Computed values

| compound | symmetry | case | theory | remark | result | experiment |
|---|---|---|---|---|---|---|
| ordered NaMg0.5Zn0.5BN2 | C222 | - | r²SCAN | - | mean electronic relative permittivity 3.242; long-wavelength refractive index (mean over directions) 1.800 | - |
| AuCu3 | P63/mmc | at the lattice parameters of PdCu3 | r²SCAN | - | density of states within about 0.2 eV of the Fermi level 0.304 states/eV per atom | - |
| Fe6ZnSi | P4/mmm | at the lattice parameters of Fe6SnSi | GGA-PBEsol | - | lowest optical phonon at the zone centre (negative if imaginary) 103.7 cm⁻¹ | - |
| CdSiF6 | R-3 | - | r²SCAN | - | volume 12.3 Å³ per atom | - |
| AgCu2Ti | I-4m2 | - | r2SCAN+SOC | - | volume 14.1 Å³ per atom | - |
| TiTaZrAl5 | P4/mmm | - | r²SCAN | - | formation energy -0.40 eV per atom | - |
| ordered InAs0.4Sb0.6 | R3m | - | r²SCAN | - | formation energy -0.27 eV per atom | - |
| Ba2SrSi6 | R-3 | - | rSCAN | - | theoretical band gap 0.00 eV | - |
| MgZrIrCo | F-43m | (110)-plane biaxial strain: +1.5% | TPSS | - | density of states within about 0.2 eV of the Fermi level 0.344 states/eV per atom; mean Fermi velocity 3.264 10⁵ m/s | - |
| trigonal Se | P3121 | uniaxial [0001] strain of +3% | r2SCANh | - | theoretical smallest direct gap 1.353 eV | unstrained Se (P3221): smallest direct gap 1.95 eV (at an unstated temperature) |
| BaZnBiF | P4/nmm | - | WC | - | volume 24.3 Å³ per atom | - |
| In4GaP4Sb | Imm2 | - | HSE | - | theoretical band gap 0.77 eV | - |
| Pd5Pb | C2/m | - | HSE | - | lowest optical phonon at the zone centre (negative if imaginary) 77.43 cm⁻¹ | - |
| ScGaCu2O4 | P-3m1 | 1:1 superlattice | MS0 | doubtful | hole mass (harmonic mean over directions) 3.171 m_e | - |
| HfMoC | Fmmm | - | r²SCAN | - | density of states within about 0.2 eV of the Fermi level 0.501 states/eV per atom; Drude plasma energy (mean over directions) 4.304 eV; resistivity times mean free path, ρλ (mean over directions) 12.20 10⁻¹⁶ Ω m² | - |
| Pb2GeSi2 | R-3m | - | GGA-PBEsol | - | density of states within about 0.2 eV of the Fermi level 0.328 states/eV per atom | - |
| Mg7In | Fm-3m | - | SOGGA | without LO-TO splitting | highest zone-center phonon frequency 263 cm⁻¹ | - |
| RuPdGaAl | F-43m | - | OFR2 | - | volume 13.6 Å³ per atom | - |
| Ti2SiC | P4/mmm | +1% uniaxial strain along [100], other dimensions held | SevenNet-l3i5 (machine-learned potential) | - | lowest optical phonon at the zone centre (negative if imaginary) -198.2 cm⁻¹ | - |
| Bi3SbSe6 | Pm | - | HSE06+D3(BJ) | - | theoretical band gap 0.72 eV | - |
| KLiCdS2 | P2/c | - | MACE-MPA-0 (machine-learned potential) | - | bulk modulus 14 GPa | - |
| ordered In0.5Ga0.5BAs2 | Amm2 | - | r2SCAN+SOC | doubtful: the gap is so narrow that the bands may be inverted | hole mass (harmonic mean over directions) 0.126 m_e | - |
| Hf3CN2 | P-62m | - | r²SCAN | - | density of states within about 0.2 eV of the Fermi level 0.638 states/eV per atom; Drude plasma energy (mean over directions) 4.605 eV; Drude plasma energy (in the basal plane) 4.025 eV; Drude plasma energy (along c) 5.586 eV; resistivity times mean free path, ρλ (mean over directions) 9.912 10⁻¹⁶ Ω m²; resistivity times mean free path, ρλ (in the basal plane) 13.54 10⁻¹⁶ Ω m² | - |
| ordered CaHg0.5Zn0.5S2 | R3m | - | r²SCAN | - | volume 26.6 Å³ per atom | - |